We ran PBEsol on rhombohedral nickelous oxide (NiO) (space group R-3m, No. 166) (-2.4% equibiaxial strain in (11-20)) and found that its cell length c is 6.920 angstrom, its crystal density is 7.251 g/cm^3, its mean NN distance is 2.011 angstrom, its shortest bond length from Ni to its first coordination sphere is 2.011 angstrom, its longest Ni bond length in the first coordination shell is 2.064 angstrom and its lattice strain perpendicular to the (11-20) planes is 2.702 %. In the lab, unstrained NiO (R-3m) shows a = 2.95, c = 7.212 Å (2 K, neutron powder diffraction). In the lab, unstrained NiO (trigonal, R-3m) shows a density of 6.79 g/cm³ (296 K, X-ray density).
We ran PBE+D3(BJ) on hexagonal AlBN2 (space group P-6m2, No. 187) (pressurized to 2 GPa) (remark: doubtful) and found that its cell length c is 6.446 angstrom.